DFT results

* chalcopyrite BeSiAs$_2$: r²SCAN bulk modulus 84 GPa
* lithium hexahydridoplatinate(IV) (Li$_2$PtH$_6$) (space group Fm-3m, cubic): G₀W₀@r²SCAN (with r²SCAN's spin-orbit coupling added) computed min. direct gap (G0W0, incl. SOC) 6.44 eV, smallest vertical gap minus band gap by single-shot GW including spin-orbit effects 1.53 eV
* Tl$_4$Sn$_2$SiO$_{11}$P$_2$ (space group P2$_1$, monoclinic): r²SCAN ion-clamped dielectric constant (r²SCAN) 4.00
* Ni3P (space group I-4): r²SCAN mean atomic volume 10.6 Å³ per atom; vs lab value: volume = 10.98 Å³/atom (diffraction)
* IrScC (space group P2$_1$3, cubic): GGA-PBEsol electron-phonon-coupling-weighted log-average phonon energy 20.5 meV, defect-free London length λ$_L$ 97 nm, intrinsic coherence length ξ$_0$ 106 nm, superconducting gap anisotropy on the Fermi surface 22 %, λ$_{ep}$⟨(ħω)²⟩ 669 meV²
* SrRuB (space group P4/nmm): r²SCAN+rVV10 crystallographic density D$_x$ 4.69 g/cm3, energy above the convex hull of competing phases 4 meV per atom, cohesive energy 5.29 eV per atom, DOS at E$_F$ 0.58 per eV per atom
* Sc$_2$ZnO$_4$ (space group R3m, rhombohedral), temperature: 300: Boltzmann equation in PET-MAD, on a structure that the potential relaxed and DFT didn't relative weight of the Wigner coherence term in κ$_{lat}$ at 300 K (BTE with an ML interatomic potential) 6 %, 4-phonon scattering normalised by total scattering for heat-transporting modes at 300 K (phonon Boltzmann equation, MLFF) 7 %, phonon mean free path at 50% cumulative lattice thermal conductivity at 300 K (BTE, machine-learning potential) 17.5 nm
* Cu2WSe4 (space group I-42m): rev-vdW-DF2 mean atomic volume 23.7 Å³ per atom
* Ru$_2$NaP$_2$ (space group I4/mmm, tetragonal): r²SCAN computed electronic band gap 0.00 eV
* BiPbAu (space group F-43m, cubic): r²SCAN mean atomic volume 28.7 Å³ per atom
* ScAsP$_4$ (space group P2$_1$/m, monoclinic): HSE net magnetization 0.00 μB/atom
* CoScP (space group Pnma, orthorhombic): r²SCAN CIELAB a* − b* -5
* CaBaCl$_8$ (space group P-1, triclinic): r²SCAN+rVV10 mean atomic volume 28.5 Å³ per atom
* AgI2O5F (space group Pc): r²SCAN crystallographic density D$_x$ 5.11 g/cm3, energy above the convex hull of competing phases 32 meV per atom, cohesive energy 2.72 eV per atom
* Hg2O (space group C2/c): r²SCAN crystallographic density D$_x$ 11.27 g/cm3, cohesive energy 1.50 eV per atom
* CuGa4 (space group P4/mmm): r²SCAN+rVV10 crystallographic density D$_x$ 6.70 g/cm3, energy above the convex hull of competing phases 74 meV per atom, cohesive energy 3.24 eV per atom, DOS at E$_F$ 0.31 per eV per atom
* Be$_3$Ba$_2$N$_3$Cl (space group P321, trigonal): r²SCAN+rVV10 heat of formation -1.23 eV per atom
* AcTh2 (space group P-3m1): r²SCAN mean atomic volume 35.7 Å³ per atom
* Ti$_2$RbO$_2$F$_5$ (space group Pmmm, orthorhombic): r²SCAN net magnetization 0.00 μB/atom
* K2TiO3 (space group Cmcm): HSE computed electronic band gap 5.19 eV
* IrAlO$_4$ (space group Cmmm, orthorhombic): r²SCAN crystallographic density D$_x$ 7.96 g/cm3, energy above the convex hull of competing phases 41 meV per atom, cohesive energy 5.52 eV per atom, DOS at E$_F$ 0.03 per eV per atom
* Ga$_5$Sr$_5$Si$_3$H$_2$ (space group R3m, rhombohedral): linear response in r²SCAN λ$_{ep}$ 0.87
* PaTe (space group Pm-3m, cubic): r²SCAN+rVV10 (remark: the magnetic order is undecided) maximum local magnetic moment 1.26 μB, magnetic polarization J 0.34 T, absolute DOS spin polarization at E$_F$ 8 %, min(E$_{non}$-FM) − E$_{FM}$ 2 meV per magnetic atom
* CaBeB2O5 (space group P21/c): r²SCAN crystallographic density D$_x$ 3.06 g/cm3, cohesive energy 6.55 eV per atom